DFT results

Calculations on roquesite (CuInS2) (pressure: 1.5 GPa) with HSE yield a cell volume per atom of 21.0 Å³/atom. In experiments on CuInS2 (I-42d) at ambient pressure, the volume is 21.20 Å³/atom (diffraction).

With SG4, we obtain for Pd2 Se3 [R-3m, no. 166] a D(E) averaged from about 0.2 eV below to about 0.2 eV above EF of 0.342 states/eV per atom.

With HSE, we obtain for Ge1 Mg2 P4 Pb1 [I-4, no. 82] a calculated energy band gap of 1.61 eV.

Calculations on Al1 Fe2 Ge1 [P4/mmm, no. 123] (P4/mmm chemical order, 67% hetero-pairs) with GGA-PBEsol yield a D(E) averaged from about 0.4 eV below to about 0.4 eV above EF of 0.904 states/eV per atom, a largest local spin magnetic moment μ_spin of 0.013 μB and a spin polarization near EF of -2.82 %.